Simulation summary

## marcasite-type RuSb2 in Pnnm, no. 58
PBE results
mean atomic volume: 21.9 Å³/atom
experiment: volume 21.05 Å³/atom (diffraction)

## Ni3Lu2Si5 in Ibam, no. 72
PBE results
mean atomic volume: 14.7 Å³/atom

## Ni6PtFe in Pmm2, no. 25, (001) in-plane biaxial strain of -1%
EAM (force field) results
mean atomic volume: 11.0 Å³/atom

## Ba2ZrMoO6 in Fm-3m, -3.6% uniaxial strain along [111]
LDA results
mean atomic volume: 13.3 Å³/atom

## baddeleyite (ZrO2)
LDA results
mean atomic volume: 11.4 Å³/atom
experiment: volume 11.72 Å³/atom (diffraction)

## GaScY2N4 in R-3m, no. 166, ε_[1-100] = -4.5%, uniaxial
PBEsol results
mean atomic volume: 12.1 Å³/atom

## Zn2CdMgO4 in P4mm, no. 99
r2SCAN results
mean atomic volume: 13.5 Å³/atom

## Li2RhPtGa4 in R-3m, +1% biaxial strain in the (0001) plane
r2SCAN results
mean atomic volume: 14.1 Å³/atom